Calculated properties

| Crystal | Symmetry | System | Theory | Remark | Result | observed |
|---|---|---|---|---|---|---|
| In3Ga5Se8 | - | sheet, +2% biaxial strain in its plane | HSE06@PBE | - | ionization potential (IP) 6.15 eV | - |
| rhombohedral O3 Rb1 Ta1 | R3m | - | MACE-MPA-0 (machine-learned potential) | - | E_form -2.72 eV atom⁻¹ | - |
| RuRhCo2 | P3m1 | +0.75% biaxial strain in the (0001) plane | LDA | - | atomic volume 11.9 Å³/atom | - |
| antiperovskite Ca₃SnO | Pm3̄m | shear strain of +4.5% between the [001] and [110] directions | PBEsol | without LO-TO splitting | highest Γ-point phonon frequency 302 cm^-1 | - |
| trigonal Ge1 O8 Si2 Zr1 | P3m1 | - | PBE | - | electron effective mass 0.68 mₑ | - |
| orthorhombic Co1 Fe3 | Cmmm | +3% uniaxial deformation along [010] | MEAM (force field) | - | atomic volume 11.7 Å³/atom | - |
| monoclinic Ag1 P2 | P2₁/c | (001) in-plane biaxial strain of +1% | PBEsol+D3 | - | theoretical direct band gap 0.659 eV | - |
| cubic SrTiO₃ | Pm3̄m | +2% [110] uniaxial strain, lateral dimensions fixed | PBE | - | elastic strain energy 4.287 meV per atom; uniaxial stress (+ tensile, − compressive) 5.964 GPa | - |
| cubic Cl6 Nb1 Rb2 | Fm3̄m | - | PET-OMAD-S (machine-learned potential) | - | atomic volume 27.4 Å³/atom | - |
| orthorhombic B2 Mo3 P2 W3 | Amm2 | (001) in-plane biaxial strain of -2% | PBE | - | density of states within about 0.2 eV of the Fermi energy 0.546 states/eV per atom; elastic strain energy 13.84 meV per atom; average in-plane stress (tensile positive) -8.255 GPa | - |
| orthorhombic B4 W1 | Immm | +1.5% biaxial strain in (001), no Poisson relaxation | PBEsol | - | ⟨dNN⟩ 1.876 Å; shortest B–neighbor distance in the first coordination shell 1.792 Å; maximum distance from B to its first-shell neighbors 1.948 Å | - |
| 4H-SnSe₂ | P6₃mc | - | PBE+D3(BJ) | - | atomic volume 25.6 Å³/atom | SnSe2 (P-3m1): volume = 25.64 Å³/atom (diffraction) |
| tetragonal Ge1 Hf1 N8 Si4 | I4̄ | - | PBEsol | - | atomic volume 10.7 Å³/atom | - |
| Mg4As2O9 | P-3 | P-3 order with 25% unlike pairs | PBE | - | ρ_calc 3.484 g/cm³; ⟨dNN⟩ 1.905 Å; length of lattice vector a 5.044 Å; c 16.91 Å | - |
| rhombohedral As1 Cl1 In1 Sc1 | R3m | external pressure of 2 GPa | r2SCAN+rVV10 | - | atomic volume 27.2 Å³/atom | - |
| monoclinic S1 Se1 Zn2 | Cm | - | Stillinger-Weber (force field) | - | atomic volume 21.4 Å³/atom | - |
| rhombohedral graphite (C) | R-3m | started as R-3m (form 1) | optB88-vdW | - | atomic volume 8.8 Å³/atom | volume = 8.74 Å³/atom (diffraction) |
| rhombohedral Ge2 Ti1 V1 | R3̄m | - | WC | - | density of states within about 0.2 eV of the Fermi energy 0.783 states/eV per atom; Fermi velocity averaged over the Fermi surface 2.493 10⁵ m/s | - |
| rhombohedral Bi2 O6 Pb1 Ti1 | R3 | +2% biaxial strain in (0001), no Poisson relaxation | LDA+U | - | harmonic average of the effective mass of holes over crystal directions 0.941 mₑ; elastic strain energy 12.72 meV per atom; average in-plane stress (tensile positive) 6.652 GPa | - |
| orthorhombic Hf1 Si4 Ta2 Ti1 | Pmmm | external pressure of 10 GPa | PBEsol | - | atomic volume 14.6 Å³/atom | - |
| pyrochlore-type La₂Zr₂O₇ | - | +3% uniaxial deformation along [001] | r2SCAN | - | ρ_calc 5.938 g/cm³; ⟨dNN⟩ 2.176 Å; shortest O–neighbor distance in the first coordination shell 2.101 Å; maximum distance from O to its first-shell neighbors 2.352 Å; avg. transverse strain εT -0.826 % | unstrained La2Zr2O7 (Fd-3m): density = 5940 kg/m³ |
| monoclinic Ge2 S1 Se3 | C2 | (100) in-plane biaxial strain of +2% | GW (G₀W₀@PBE) | - | theoretical Eg 2.79 eV | - |
| CoNi3Si8 | Pmmm | -2% biaxial strain in the (001) plane | vdW-DF2 | - | density of states within about 0.4 eV of the Fermi energy 0.201 states/eV per atom | - |
| hexagonal Hg1 S2 Zn1 | P6₃mc | - | Stillinger-Weber (force field) | - | atomic volume 22.3 Å³/atom | - |
| tetragonal Al1 Ga2 In1 Sb4 | P4̄m2 | (100) in-plane biaxial strain of -0.5% | PBE | - | c 12.60 Å; ρ_calc 5.067 g/cm³; ⟨dNN⟩ 2.717 Å; shortest Al–neighbor distance in the first coordination shell 2.704 Å; maximum distance from Al to its first-shell neighbors 2.709 Å; lattice strain perpendicular to the (100) planes 0.378 % | - |
| tetragonal O8 Sn1 Ti3 | P4̄ | - | PBEsol | - | atomic volume 24.1 Å³/atom | - |
| tetragonal Ca2 O6 Sn1 Ti1 | P4mm | in the unit cell of Pb₂TiSnO₆ | HSE06 | - | theoretical direct band gap 4.032 eV | - |
| Ti | Im-3m | - | r2SCAN | - | density of states within about 0.2 eV of the Fermi energy 2.090 states/eV per atom; Fermi velocity averaged over the Fermi surface 3.158 10⁵ m/s | - |
| ZnSiO3 | Cm | - | PBEsol | - | mean first-shell distance ⟨R⟩ for the Zn site 2.099 Å | - |
| CaNi5 | P6/mmm | - | LDA | doubtful | atomic volume 12.6 Å³/atom | - |
| WMo3Se8 | P-6m2 | -1% uniaxial strain along [1-100] | PET-MAD-S 1.6+D3(BJ) (machine-learned potential) | - | atomic volume 20.6 Å³/atom | - |
| VW3 | Cmmm | -1% biaxial strain in the (001) plane | PBE | - | atomic volume 15.4 Å³/atom | - |